r2SCAN run on TiTa2W8 in C2/m finished: volume per atom = 16.2 Å³ per atom
r2SCAN+rVV10 run on Ca2MgZn3 in R-3m finished: volume per atom = 21.2 Å³ per atom
r2SCAN run on Ag24 F48 Mg7 Sc1 in P-1, no. 2 finished: volume per atom = 13.3 Å³ per atom
r2SCAN+rVV10 run on Ag2HgGeSe4 in Pmn21 finished: volume per atom = 26.0 Å³ per atom
r2SCAN run on Bi1 Li1 S2 in R-3m, no. 166 finished: volume per atom = 21.5 Å³ per atom
r2SCAN run on Ca2Fe2O7 in Fd-3m finished: volume per atom = 10.8 Å³ per atom
rev-vdW-DF2 run on 2H-NbTe2 finished: volume per atom = 26.8 Å³ per atom; vs observed: NbTe2 (C2/m): volume = 26.20 Å³/atom (diffraction)
r2SCAN run on Fe2 Ga1 Ir1 in F-43m, no. 216 finished: volume per atom = 13.0 Å³ per atom
r2SCAN+rVV10 run on Hg2CdSe3 in Cc finished: volume per atom = 28.8 Å³ per atom
r2SCAN run on La3 Mg1 O1 in Pm-3m, no. 221 finished: volume per atom = 26.9 Å³ per atom
r2SCAN+rVV10 run on Hf1 N4 Sc5 in C2/m, no. 12 finished: volume per atom = 13.9 Å³ per atom
r2SCAN+rVV10 run on Be2 S3 Zn1 in Fdd2, no. 43 finished: volume per atom = 15.9 Å³ per atom